Simulation summary

compound	symmetry	method	result	measured
fluorite-type MnF2	-	r²SCAN	volume 11.4 Å³/atom	MnF2 (P42/mnm): volume 13.10 Å³/atom (diffraction)
monoclinic NaCu3Se2	C2/m	HSE06	calculated least direct gap 0.83 eV	-
rhombohedral Mg2TeSe	R3m	r²SCAN	net magnetic moment 0.00 μB/atom	-
monoclinic Ag3Sn2Te4	C2/c	r²SCAN+rVV10	density 7.12 g/cm³; energy above competing phases 62 meV/atom; cohesive energy 3.06 eV/atom; states at Fermi level 0.30 per eV per atom	-